Computed values

* ordered Cd<sub>0.5</sub>Zn<sub>0.5</sub>S<sub>0.5</sub>Se<sub>0.5</sub> (P3m1, no. 156), (11-20) slab, thickness t = 4.1 Å: HSE06@PBE conduction band minimum below the vacuum level 3.40 eV
* hexagonal potassium antimonide, (0001) slab, thickness t = 21.4 Å: LDA IP 2.55 eV [experiment: K3Sb (phase not stated): ionisation energy = 2.6 eV (film, photoelectric threshold energy, photoemission threshold)]
* MgSc3In3HfO12 (C2): PBE average distance d<sub>avg</sub> from Sc to the 4 nearest atoms 2.029 Å, average distance d<sub>avg</sub> from In to the 4 nearest atoms 2.103 Å
* aluminum nitride (AlN) (Fm-3m, no. 225), (001) slab, thickness t = 10.1 Å: r2SCAN+rVV10 surface energy σ 1.81 J m-2
* Pd<sub>5</sub>PtSi<sub>3</sub> (Amm2, no. 38): MACE-MPA-0 (machine-learned potential) VRH shear modulus G 50.73 GPa, modulus of elasticity (Hill average) 139.3 GPa, VRH Poisson's ratio 0.373, polycrystalline longitudinal sound velocity 4.938 km s⁻¹, speed of sound (shear waves, polycrystal) 2.221 km s⁻¹, elastic Debye temperature θ<sub>D</sub> 305.4 K
* Sb<sub>2</sub>SeTe<sub>2</sub> (R3m, no. 160), nanosheet, 1-layer: HSE06@PBE calculated minimum direct band gap 1.280 eV [experiment: bulk Sb2SeTe2 (alloy, R-3m): band gap = 0.42 eV (98 K, FTIR)]
* Ge<sub>2</sub>O<sub>6</sub>Ti (C2, no. 5): PBE effective mass of electrons 1.54 m_0
* RbYCdAs2 (Cmc21), (010) surface, 22.5 Å film: PBE (remark: doubtful: it includes the strain energy of another functional's geometry) surface energy σ 0.87 J m-2
* zinc blende gallium nitride, silicon-on-gallium substitution, 1 out of 16: SCAN (remark: doubtful: it includes the strain energy of another functional's geometry) ΔE<sub>sub</sub> 0.07 eV
* CuNiZn<sub>2</sub> (P4/mmm, no. 123), (110) slab, thickness t = 3.8 Å: PBE work function Φ 4.32 eV
* HfN<sub>6</sub>Zr<sub>5</sub> (Pmmm, no. 47), carbon-on-nitrogen substitution (site 4 of 4), 1 out of 12: PBE (remark: doubtful: it includes the strain energy of another functional's geometry) ΔE<sub>sub</sub> 1.36 eV
* VTiO4 (Cmmm), (100) surface, 6.5 Å film: PBE net magnetic moment μ 0.17 μB/atom